Formula & Symmetry & Case & Method & Result & experimental value \\
\hline
KZn4As3 & #166 & - & HSE06 & calculated direct gap E_g^dir 0.68 eV & - \\
ferroelectric LiTaO3 & - & - & HSE06 & volume 11 Å3/atom & volume 10.57 Å³/atom (293 K, diffraction) \\
Li2S & #62 & - & r²SCAN & volume 14 Å3/atom & Li2S (Fm-3m): volume 15.62 Å³/atom (diffraction) \\
CsLuF4 & #14 & gap: own, wavelength: 589, thickness: 500 & r²SCAN with independent particles and r²SCAN's gap & independent-particle electronic dielectric constant 2.32 & - \\
CaYNiH5 & I4mm & - & r²SCAN & formation energy per atom -0.6 eV atom⁻¹ & - \\
orthorhombic CdP2 & - & - & r²SCAN+rVV10 & static dielectric constant κ 10 & - \\
SbSeI & #62 & - & r²SCAN+rVV10, averaged at 300 K & ⟨m_h*⟩ 1.21 m0 & - \\
Ge2Te3I4 & P-3m1 & - & r²SCAN+D4 & net magnetic moment μ 0.0 μB/atom & - \\